tetragonal MoFe3Si2 [P4/mmm], +0.8% uniaxial strain along [001] / HISS / lowest optical phonon at the zone centre (negative if imaginary): 145.3 cm⁻¹
orthorhombic CrCu5 [Cmmm] / AM05 (remark: not the ground state) / net moment: 0.61 μB/atom
tetragonal NaLiCdSnTe4 [I-4] / DFT (PBEsol) / elastic constant C33: 23.32 GPa / elastic constant C44: 9.98 GPa / highest zone-centre vibration of the computed cell: 306.4 cm⁻¹ / Poisson's ratio (Hill average): 0.374 / longitudinal speed of sound in a polycrystal: 2.634 km/s / transverse speed of sound in a polycrystal: 1.180 km/s
tetragonal Li2TlI3 [P-4m2], at 1 GPa / HSE06 hybrid DFT / calculated smallest direct gap: 4.035 eV
trigonal Sc2YN3 [P-3m1] / DFT-LDA / density of states within about 0.2 eV of the Fermi level: 0.033 states/eV per atom
zinc-blende boron phosphide, -2% uniaxial strain along [110] / r2SCAN meta-GGA / static permittivity: 8.9; vs measured: unstrained BP (cubic, F-43m): static permittivity 11 (298 K)
h-boron nitride, +3.6% shear strain between [11-20] and [0001] / HSE06 hybrid DFT (remark: doubtful: the step to a band edge, which was taken from another method's bands, may not hold here) / calculated smallest direct gap: 5.861 eV; vs measured: BN (hexagonal (layered), P63/mmc): smallest direct gap 6.42 eV (film, 300 K, photocurrent excitation spectroscopy)
orthorhombic CsAuSe [Cmcm] / r2SCAN meta-GGA / hole mass (harmonic mean over directions): 0.849 m_e
hexagonal La3ZnAl3Si2 [P-62m] / r2SCAN meta-GGA / density: 5.075 g/cm³ / mean distance to the nearest neighbour: 2.859 Å / lattice constant a: 7.292 Å / lattice constant c: 4.399 Å / mean distance from the La site to its 11 nearest neighbours: 3.257 Å
rhombohedral Ag2YInI6 [R3] / HSE06 hybrid DFT / mean electron mass: 0.54 m_e
rhombohedral ZnHfO3 [R-3] / DFT (PBEsol) / elastic constant C33: 222.4 GPa / elastic constant C44: 26.65 GPa / Poisson's ratio (Hill average): 0.391 / longitudinal speed of sound in a polycrystal: 5.118 km/s / transverse speed of sound in a polycrystal: 2.168 km/s / elastic Debye temperature: 323.8 K
Ta8Co3Si [P422] / SevenNet-l3i5 (machine-learned potential) / energy of formation: -0.35 eV/atom
CsKIn2O2 [Cm], +3.6% shear strain between [001] and [010] / HSE06 hybrid DFT / mean distance to the nearest neighbour: 2.421 Å / shortest distance from In to its first shell of neighbours: 2.184 Å / longest distance from In to its first shell of neighbours: 2.316 Å
trigonal Mg2CdO3 [P-3m1] / AM05 / volume: 10.8 Å³/atom
ε-indium monoselenide, at 2 GPa / rev-vdW-DF2 / lowest optical phonon at the zone centre (negative if imaginary): 25.32 cm⁻¹ / mean lattice thermal conductivity at 300 K: 5.282 W/(m K) / lattice thermal conductivity across the c axis at 300 K: 6.726 W/(m K) / lattice thermal conductivity along the c axis at 300 K: 2.394 W/(m K) / mean lattice thermal conductivity at 300 K with a single isotope of each element: 5.371 W/(m K); vs measured: InSe (γ, R3m) at ambient pressure: thermal conductivity 0.76 W/(m K) (along c), thermal conductivity 8.5 W/(m K) (in the basal plane)
rhombohedral BeCd5Te6 [R3] / r2SCAN meta-GGA / lowest optical phonon at the zone centre (negative if imaginary): 31.71 cm⁻¹ / mean electronic relative permittivity: 7.328 / long-wavelength refractive index (mean over directions): 2.707